At the PET-OMAD-S (machine-learned potential) level, WCd6 (Fm-3m) shows an isotropic aggregate VP of 3.708 km/s, a transverse wave speed cT in a polycrystalline solid of 1.937 km/s and a θD from elastic constants of 234.7 K.
At the vdW-DF-cx level, BaFeIrO6 (P312) (at 1.5 GPa) (remark: doubtful) shows a largest local spin magnetic moment μ_spin of 1.613 Bohr magnetons.
According to DFT (r2SCAN), LuIn₄ (P2₁/m, #11) has a near-Fermi-level density of states (DOS, window half-width ≈ 0.2 eV) of 0.414 states/eV per atom.
At the r2SCANh level, Al3Ga3S6TeSe2 (Cm) (+2% biaxial strain in the (001) plane) shows a calculated band gap of 1.6 eV.
According to hybrid DFT (HSE06), PbCd2ZnSe4 (P1) (Cm order with 46% unlike pairs) has a calculated band gap of 1.0 eV.
According to DFT (r2SCAN), Ca₅Ir₃S₁₂ (P-62m, #189) (+0.8% strain applied along the [1-100] axis) has a cell volume per atom of 20 Å^3/atom.
At the optB88-vdW level, Sr₂N (R-3m, #166) (fixed Ba₂N cell) shows a near-Fermi-level density of states (DOS, window half-width ≈ 0.2 eV) of 0.315 states/eV per atom and a Fermi velocity averaged over the Fermi surface of 4.908 10⁵ m/s.
At the rSCAN level, Ti₂MoRh (Pm-3m, #221) (remark: doubtful: it includes the strain energy of another functional's geometry) shows an energy relative to the Fm-3m ordering of 1.808 meV/atom.
At the evGW0@r2SCAN level, Ge₂Sb₂Se₅ (Cm, #8) (uniaxial [100] strain of +1.5%, laterally clamped) (remark: doubtful) shows a calculated minimum direct band gap of 0.213 eV.
At the M06-SX level, Cd₂Pb₄Se₃S₃ (P1, #1) shows a calculated band gap of 1.6 eV.
At the DFT (PBEsol) level, HfAlCN (P3m1, #156) shows a near-Fermi-level density of states (DOS, window half-width ≈ 0.2 eV) of 0.380 states/eV per atom.
Experiment gives YSn3 (Pm-3m) a Debye temperature of 210 K (calorimetric). According to DFT (r2SCAN), cubic YSn₃ has an elastic modulus C44 of 28.74 GPa, a VRH Poisson's ratio of 0.370, an isotropic aggregate VP of 3.496 km/s, a transverse wave speed cT in a polycrystalline solid of 1.586 km/s and a θD from elastic constants of 179.9 K.